| compound | space group | system | experiment | method | remark | result |
|---|---|---|---|---|---|---|
| orthorhombic intermetallic Ru2Rh (001) surface | Cmcm | 10.7-Å-thick slab | - | DFT (PBE) | doubtful: it includes the strain energy of another functional's geometry | surface energy γ 2.5 J m-2 |
| tetragonal KNbO2S | P4mm | Ba_{K} defect, 1 in every 6 substituted | - | DFT (PBE) | - | a-axis lattice constant 3.867 Å; c lattice constant 6.321 Å; ⟨d_NN⟩ (dopant site, 8-fold coordination) 2.946 Å; ΔV_atom/V_atom -0.150 % |
| trigonal MgSiN2 (11-20) surface | P3m1 | 9.3-Å-thick slab | bulk MgSiN2 (wurtzite-type superstructure, orthorhombic, Pna21): band gap = 5.6 eV (powder, X-ray absorption and emission spectroscopy) | PBEsol+D3 | - | calculated bandgap 1.7 eV |
| hexagonal TaAsCl | P-6m2 | Se_{Cl} defect, 1 in every 8 substituted | - | PBE+D3(BJ) | - | substitution energy E_sub -0.2 eV |
| Hf3SnS6Se2 | - | atomically thin sheet | - | rev-vdW-DF2 | - | E_vac − E_CBM 6.3 eV |
| alpha-GeSe | - | atomically thin sheet, layer count 4 | GeSe (Pnma): electron affinity = 4.27 eV (ionisation energy less the band gap) | HSE06@PBE | - | E_vac − E_CBM 3.5 eV |
| PdNiGeSi | P21/m | - | - | PET-OMat-S (machine-learned potential) | - | formation energy from the elements -0.4 eV atom⁻¹ |
| orthorhombic intermetallic W5Mo2 | Fmmm | - | - | DFT (r2SCAN) | - | DOS within ~0.2 eV of E_F 0.441 states/eV per atom |
| rhombohedral ordered Sn0.25Ge0.75 | R3m | P_{Ge} defect (next to 1 Ge and 3 Sn), 1 in every 21 substituted | - | PET-OMat-S (machine-learned potential) | - | substitution energy E_sub -0.2 eV |
| c-BN (110) surface | - | 12.8-Å-thick slab | - | DFT (LDA) | - | E_vac − E_VBM 6.9 eV |
| monoclinic rubidium lanthanum aluminum arsenide (RbLaAl2As2) | Pm | - | - | HSE06@PBE | - | calculated largest E_g near the Fermi energy 0.520 eV; calculated energy gap between occupied and unoccupied states 0.520 eV |
| TiZrN2 | P4/mmm | neutral B interstitial, 32-atom cell, from the pure elements | - | PET-OMAD-S (machine-learned potential) | - | ΔE_f 4.1 eV |